First-principles data

Crystal; Symmetry; Case; measured; Method; Remark; Result
Zn2HfGeO6; R3; -; -; DFT (PBE); -; m_e* 0.31 m_e
tetragonal SrTiO3; -; biaxially strained by -2% in the (001) plane; unstrained SrTiO3 (perovskite, I4/mcm): band gap = 3.26 eV (single crystal, 3 K, optical absorption); PBE0; -; theoretical band-gap energy 4.23 eV
Sn2Si3O10; C2; -; -; HSE06@PBE; -; theoretical band-gap energy 5.10 eV
1T-TiSe2; P-3m1; biaxially strained by -1.6% in the (0001) plane; -; rev-vdW-DF2; -; softest optical mode frequency at q = 0 (negative if unstable) 138.3 1/cm
tungsten molybdenum sulfide (WMoS6); P4/mmm; -; -; PET-OMAD-S (machine-learned potential); -; "stiffness matrix element C44 15.82 GPa; polycrystalline Poisson's ratio ν (Hill average) 0.342; isotropic aggregate V_P 6.002 km s⁻¹; transverse sound velocity v_t of the polycrystalline aggregate 2.939 km s⁻¹; θ_D from the mean sound velocity 336.4 K"
cadmium mercury telluride (Cd2HgTe3); I-4m2; biaxially strained by -1.6% in the (001) plane; -; HSE06@PBE; doubtful: the k-mesh, or the interpolation on it, may be too coarse; theoretical minimum direct band gap 0.921 eV
bcc Fe; Im-3m; +4.5% biaxial strain in the (111) plane, other dimensions held; unstrained Fe (Im-3m): ordered moment = 2.18 μB (for Fe, spin moment, 3d plus 4s, neutron diffraction); DFT-LDA; -; "electronic density of states near the Fermi level (within about 0.2 eV) 0.957 states/eV per atom; average v_F 3.879 10⁵ m/s; spin polarisation near the Fermi level 13.83 %; max. atomic spin moment m_s 2.356 μB; total energy per atom referenced to zero strain 65.61 meV atom⁻¹; ⟨σ_∥⟩ (tension positive) 19.31 GPa"
beta1-NiZn; -; -0.5% uniaxial strain parallel to [110]; unstrained NiZn (P4/mmm): volume = 12.19 Å³/atom (diffraction); DFT (PBE); -; mean atomic volume 12.1 Å3/atom
LiCoGe2O6; C2/c; -; -; PBE+U; -; formation energy per atom -1.92 eV atom⁻¹
ZrCuHg2 intermetallic; F-43m; biaxially strained by +3% in the (001) plane; -; r2SCAN meta-GGA; -; "electronic density of states near the Fermi level (within about 0.2 eV) 0.400 states/eV per atom; average v_F 5.670 10⁵ m/s; total energy per atom referenced to zero strain 5.326 meV atom⁻¹; ⟨σ_∥⟩ (tension positive) 1.982 GPa"
barium tin oxide (Ba2SnO4); Pnma; pressure: 6 GPa; -; HSEsol; -; theoretical band-gap energy 4.47 eV
cubic WO3; -; +3% (001) biaxial strain, out-of-plane dimension fixed; -; DFT (PBEsol); -; "mean nearest-neighbour distance 1.933 Å; minimum first-shell distance around O 1.904 Å; longest center-to-vertex distance in the O coordination polyhedron 1.961 Å"